Computed values

HISS gives the (0001) surface of Ru2Co (P-3m1) (18.9 Å film) a calculated band-gap energy of 0.0 eV.
GGA-PBEsol gives a (11-20)-oriented film of HgZn2S3 (≈8-Å-thick layer with the outermost S substituted by Te, indices in the ordered crystal's lattice basis) a calculated band-gap energy of 1.7 eV.
DFT-LDA predicts that Pt2AuSn4 (R-3m) has a calculated band-gap energy of 0.0 eV.
Experimentally, RuSb (Pnma) has a band gap of 0 eV (a metal, no gap). HSE gives RuSb (Pnma) a calculated band-gap energy of 0.0 eV.
Measurements on ZnIn2S4 (phase not stated) find a band gap of 2.6 eV (single crystal, photoelectric measurements). DD-RSH-CAM predicts that ZnIn2S4 (P-42m) has a calculated band-gap energy of 2.9 eV.
GGA-PBEsol predicts that the (11-20) surface of Hg2Zn3Te5 (R3m) (6.6 Å film) has a calculated band-gap energy of 1.3 eV.
HSE gives a (001)-oriented film of Nb (thickness ≈ 14 Å, Ti substituted for the outermost Nb) a calculated band-gap energy of 0.0 eV.
HSE gives the (100) surface of Ca6Mg5Al (Immm) (8.2 Å film) a calculated band-gap energy of 0.0 eV.
HSE predicts that the LaIr2GeSi(100) surface (I4mm) (t_film = 16.5 Å) has a calculated band-gap energy of 0.0 eV.
In the lab, bulk PdSeS (PdS2 type) shows a band gap of 0.65 eV. DFT-LDA gives a nanosheet of PdSeS (P3m1) (layer count 1) a calculated band-gap energy of 0.9 eV.
r²SCAN gives Pb6Se3STe2 (C2) a calculated band-gap energy of 0.7 eV.
GGA-PBEsol gives Sr2GeO4 (I4/mmm) (remark: doubtful: it relaxed to a cell whose proportions differ from the given one's by over 8%) a calculated band-gap energy of 2.8 eV.